{"compound": "CoAu5", "space_group": "Cmmm", "method": "r²SCAN+rVV10", "remark": "not the ground state", "atomic volume [Å³ per atom]": 16.5}
{"compound": "Pd7Hg", "space_group": "Fm-3m", "method": "optB88-vdW", "atomic volume [Å³ per atom]": 16.1}
{"compound": "Cs₂Na₂SeTe", "space_group": "P4mm", "method": "r²SCAN", "atomic volume [Å³ per atom]": 37.1}
{"compound": "Mn2Hg2SeTe3", "space_group": "P3m1", "method": "PBEsol", "remark": "not the ground state", "atomic volume [Å³ per atom]": 31.0}
{"compound": "LaCu2InO4", "space_group": "P-3m1", "system": "+1.5% biaxial strain in the (0001) plane", "method": "AM05", "atomic volume [Å³ per atom]": 16.3}
{"compound": "Sr₆ZrO₈", "space_group": "Fm3̄m", "system": "at p = 2 GPa", "method": "PBEsol", "atomic volume [Å³ per atom]": 16.8}
{"compound": "MgHf₃N₄", "space_group": "Pm3̄m", "method": "PET-OMAD-S (machine-learned potential)", "atomic volume [Å³ per atom]": 11.1}
{"compound": "CsRbV₂N₄", "space_group": "F4̄3m", "method": "SevenNet-0 (machine-learned potential)", "atomic volume [Å³ per atom]": 18.2}
{"compound": "SrCaFe₄Ge₄", "space_group": "Cmmm", "method": "PET-OMat-S (machine-learned potential)", "atomic volume [Å³ per atom]": 17.5}
{"compound": "Sr₄ZnAu", "space_group": "P4/mmm", "method": "r²SCAN+rVV10", "atomic volume [Å³ per atom]": 37.4}
{"compound": "HgInAlTe₄", "space_group": "I4̄", "method": "PBEsol", "atomic volume [Å³ per atom]": 33.3}
{"compound": "TiCl₂", "space_group": "R3m", "method": "PET-OMat-S+D3(BJ) (machine-learned potential)", "atomic volume [Å³ per atom]": 18.9}
{"compound": "Pb3SnTi2O9", "space_group": "P4mm", "method": "HSE06", "atomic volume [Å³ per atom]": 13.9}
{"compound": "Sc₄PSe₃", "space_group": "Pm3̄m", "method": "WC", "atomic volume [Å³ per atom]": 19.2}
{"compound": "CuAgHgSnSe2Te2", "space_group": "C2", "method": "PBEsol", "atomic volume [Å³ per atom]": 28.3}
{"compound": "Cs₂CrF₅", "space_group": "P4/mmm", "method": "HISS", "atomic volume [Å³ per atom]": 21.8}
{"compound": "A15 Ti₃Au", "experiment": "volume 16.54 Å³/atom (diffraction)", "method": "LDA", "atomic volume [Å³ per atom]": 15.6}
{"compound": "B₂S₃", "space_group": "Cmc2₁", "system": "under uniaxial strain of +0.5% in the [100] direction", "experiment": "unstrained B2S3 (P21/c): volume 20.04 Å³/atom (diffraction)", "method": "r²SCAN+D3(BJ)", "atomic volume [Å³ per atom]": 14.2}
{"compound": "CuAl₃P₂Se₂", "space_group": "P4̄m2", "system": "-1% isotropic strain within the (001) plane", "method": "PBEsol", "atomic volume [Å³ per atom]": 20.7}
{"compound": "Fe₂Rh", "space_group": "Fd3̄m", "method": "HSE06", "remark": "doubtful", "atomic volume [Å³ per atom]": 13.2}
{"compound": "Y₃InS₆", "space_group": "R3", "method": "SevenNet-0 (machine-learned potential)", "atomic volume [Å³ per atom]": 25.0}
{"compound": "Rb2CaThS4", "space_group": "P2/m", "method": "optB88-vdW", "atomic volume [Å³ per atom]": 28.8}
{"compound": "CoMoN₂", "space_group": "P6₃/mmc", "method": "PBEsol", "atomic volume [Å³ per atom]": 9.3}
{"compound": "Zn₂Hg₂SeTe₃", "space_group": "P3m1", "system": "-1.6% isotropic strain within the (101̄0) plane", "method": "Stillinger-Weber (force field)", "atomic volume [Å³ per atom]": 29.1}